Crystal & Space group & Case & Method & Remark & Result & expt. \\
\hline
orthorhombic BaMn2NP & Cmcm, orthorhombic & under 5 GPa pressure & PBEsol & not the ground state & longest distance from N to its first shell of neighbours 1.793 Å; change in volume -3.738 % & - \\
monoclinic Ge3Ir2Ni2Si & Pm, monoclinic & - & PET-OMat-S (machine-learned potential) & - & formation energy -0.38 eV/atom & - \\
rhombohedral Nb2Ru3Sn2 & R3m, rhombohedral & - & HSE06 & - & volume 17.2 Å³/atom & - \\
rhombohedral GaSe2Ta2 & R-3m, rhombohedral & - & r2SCAN-L & doubtful: it includes the strain energy of another functional's geometry & formation energy -0.42 eV/atom & - \\
hexagonal GaNiTa & P-62m, hexagonal & +1% biaxial strain parallel to (0001) & PBEsol & - & density of states within about 0.2 eV of the Fermi level 0.499 states/eV per atom; energy relative to the unstrained cell 1.847 meV/atom; mean in-plane stress, positive in tension 2.100 GPa & - \\
trigonal HgSe (mercury selenide) & P3221, trigonal & uniaxial strain ∥ [1-100]: +0.8% & r²SCAN & - & volume 28.0 Å³/atom & unstrained HgSe (F-43m): volume = 28.07 Å³/atom (diffraction) \\
triclinic C7H6N4O & P-1, triclinic & - & HSE06+D3(BJ) & - & calculated smallest direct gap 2.921 eV; hole mass (harmonic mean over directions) 4.168 m_e & - \\
orthorhombic Na2PtS2 & Immm, orthorhombic & uniaxial strain ∥ [010]: -1.6% & HSE06 & - & calculated band gap 1.81 eV & - \\